First-principles data

Formula	Symmetry	Theory	Remark	Formation energy [eV per atom]	experiment
CdSnGeO<sub>2</sub>Br<sub>2</sub>	Cm	rVV10	-	-1.2	-
FePt	P4/nmm	AM05	doubtful: it includes the strain energy of another functional's geometry	-0.1	FePt (P4/mmm): formation enthalpy = -45.9 kJ/mol, or -0.238 eV per atom (give or take 0.02)
CrAsS<sub>4</sub>	C2/m	rVV10	-	-0.4	-
Ru2CuZn	P4mm	rev-vdW-DF2	-	0.0	-
MgLaPtAu	R3m	PBEsol	-	-0.8	-
Au<sub>3</sub>NbSe<sub>2</sub>STe	Cm	HSE06	-	-0.4	-
ordered Cd<sub>0.75</sub>Hg<sub>0.25</sub>S<sub>0.75</sub>Te<sub>0.25</sub>	R3m	PET-OMAD-S (machine-learned potential)	-	-0.4	-
Mg3TaNb2N6	C2/m	r2SCAN+SOC	-	-1.2	-
Ta2Rh	I4/mcm	PET-OMat-S (machine-learned potential)	-	-0.3	-
Sr4PbTe5	I4/mmm	PET-OMat-S (machine-learned potential)	-	-1.5	-
Ti2VCu	P42/mmc	r²SCAN	-	0.0	-
TiNbNi<sub>8</sub>Ga<sub>2</sub>	P-1	r2SCAN+rVV10	-	-0.3	-